Computed values

| Crystal | Symmetry | System | Method | Result | measured |
|---|---|---|---|---|---|
| intermetallic LaYPt₄Pb₄ | P4mm | - | PBE | mean atomic volume 25.4 Å3/atom | - |
| Ga3P2As | P3m1 | on the lattice of In3P2As | PBE | bulk modulus B0 18 GPa | - |
| Ru2RhNi | P2/m | on the lattice of Ru2CoNi | WC | average DOS within approximately ±0.2 eV of the Fermi level 1.682 states/eV per atom; average Fermi velocity 2.272 10⁵ m/s | - |
| bismuth sulfide BiS₂ | C2/m | biaxial ε∥ = +2%, (001) plane | PBE+D3 | calculated Eg 1.06 eV | BiS2 (monoclinic high-pressure phase, C2/m): band gap 1.1 eV (powder, UV-Vis-NIR spectroscopy) |